DFT results

At the EAM (force field) level, L12 AuCu3 (remark: without LO-TO splitting) shows an ω_max(Γ) of 223 cm^-1. At the DFT (PBEsol) level, an ultrathin sheet of WSeTe (in-plane ε_xx = ε_yy = +2%) (remark: without LO-TO splitting) shows an ω_max(Γ) of 277 cm^-1. According to PET-OMat-S (machine-learned potential), Nb2Ti4CN (No. 164) (remark: without LO-TO splitting) has an ω_max(Γ) of 641 cm^-1. At the PET-OMAD-S (machine-learned potential) level, Sc3BiN4 (No. 12) (remark: without LO-TO splitting) shows an ω_max(Γ) of 595 cm^-1. According to PET-OMat-S (machine-learned potential), MoW2O9 (No. 123) (remark: without LO-TO splitting) has an ω_max(Γ) of 945 cm^-1. According to DFT (PBEsol), HfZrO4 (HZO) (No. 115) (under uniaxial strain of +2.4% in the [001] direction) (remark: without LO-TO splitting) has an ω_max(Γ) of 659 cm^-1. According to PBE+D3(BJ), PbSnO3 (lead metastannate) (No. 63) (remark: without LO-TO splitting) has an ω_max(Γ) of 602 cm^-1. According to MACE-MPA-0 (machine-learned potential), Pt2GeSi (P21/c) (remark: without LO-TO splitting) has an ω_max(Γ) of 354 cm^-1. According to DFT-LDA, GaSb3N4 (No. 215) (remark: without LO-TO splitting) has an ω_max(Γ) of 455 cm^-1. According to r2SCAN meta-GGA, Al2NP (P3m1) (remark: without LO-TO splitting) has an ω_max(Γ) of 753 cm^-1. According to DFT (PBE), MgGeN2 (R3m) (-2% biaxial strain in the (0001) plane) (remark: without LO-TO splitting) has an ω_max(Γ) of 818 cm^-1. At the DFT (PBEsol) level, BaCuTeF (P4/nmm) (remark: without LO-TO splitting) shows an ω_max(Γ) of 245 cm^-1. According to DFT (PBEsol), Al2AsSb (P-4m2) (remark: without LO-TO splitting) has an ω_max(Γ) of 356 cm^-1. At the PET-OMat-S (machine-learned potential) level, CoRu7 (No. 47) (remark: without LO-TO splitting) shows an ω_max(Γ) of 219 cm^-1. At the PBE+D3(BJ) level, 3R-WS2 (R3m) (at 4.5 GPa) (remark: without LO-TO splitting) shows an ω_max(Γ) of 441 cm^-1. Measurements on WS2 (P63/mmc) at ambient pressure find a highest zone-centre phonon of 438.3 cm⁻¹ (powder, 300 K, infrared reflectance). At the r2SCAN+D3(BJ) level, LiKSe (No. 129) (under uniaxial strain of +0.8% in the [100] direction) (remark: without LO-TO splitting) shows an ω_max(Γ) of 380 cm^-1. At the PET-MAD-S 1.6 (machine-learned potential) level, In4AlSbPAs5 (Cm) (remark: without LO-TO splitting) shows an ω_max(Γ) of 433 cm^-1. At the PET-MAD-S 1.6 (machine-learned potential) level, Tl2CdGeTe4 (I-42m) (-2% uniaxial strain along [001]) (remark: without LO-TO splitting) shows an ω_max(Γ) of 218 cm^-1. According to DFT (PBEsol), Hf2LaKO6 (No. 225) (remark: without LO-TO splitting) has an ω_max(Γ) of 882 cm^-1. At the DFT (PBE) level, LaScO3 (I4/mcm) (remark: without LO-TO splitting) shows an ω_max(Γ) of 716 cm^-1. According to r2SCAN meta-GGA, MgS (magnesium sulfide) (No. 156) (biaxially strained by +1% in the (0001) plane) (remark: without LO-TO splitting) has an ω_max(Γ) of 419 cm^-1. In the lab, unstrained MgS (Fm-3m) shows a highest zone-centre phonon of 240 cm⁻¹ (infrared spectroscopy). According to DFT-LDA, a sheet of SbI3 (-1.6% biaxial strain in its plane) (remark: without LO-TO splitting) has an ω_max(Γ) of 196 cm^-1. At the MACE-MPA-0 (machine-learned potential) level, Au2Mg (I4/mmm) (remark: without LO-TO splitting) shows an ω_max(Γ) of 213 cm^-1. At the CHGNet 0.3.0+D3(BJ) (machine-learned potential) level, half-Heusler yttrium palladium bismuthide (No. 216) (remark: without LO-TO splitting) shows an ω_max(Γ) of 124 cm^-1. According to DFT (PBE), PbNbSr2O6 (No. 123) (remark: without LO-TO splitting) has an ω_max(Γ) of 699 cm^-1. At the MACE-MPA-0 (machine-learned potential) level, Ni3Y2SbCl (No. 160) (remark: without LO-TO splitting) shows an ω_max(Γ) of 231 cm^-1. According to DFT (PBEsol), MoCSi (I4mm) (-1.6% biaxial strain in the (001) plane) (remark: without LO-TO splitting) has an ω_max(Γ) of 497 cm^-1. At the SevenNet-0 (machine-learned potential) level, FeCo3PdNi3 (P-4m2) (remark: without LO-TO splitting) shows an ω_max(Γ) of 253 cm^-1. At the DFT (PBEsol) level, AuLi2Ge (No. 216) (remark: without LO-TO splitting) shows an ω_max(Γ) of 387 cm^-1. According to GFN1-xTB (tight binding), B2NP (No. 8) (remark: without LO-TO splitting) has an ω_max(Γ) of 1000 cm^-1. At the DFT (PBE) level, antifluorite potassium oxide (remark: without LO-TO splitting) shows an ω_max(Γ) of 187 cm^-1. According to SCC-DFTB (tight binding), silicon-III (under 3 GPa pressure) (remark: without LO-TO splitting) has an ω_max(Γ) of 481 cm^-1. In the lab, Si (Fd-3m) at ambient pressure shows a highest zone-centre phonon of 520 cm⁻¹ (Raman scattering).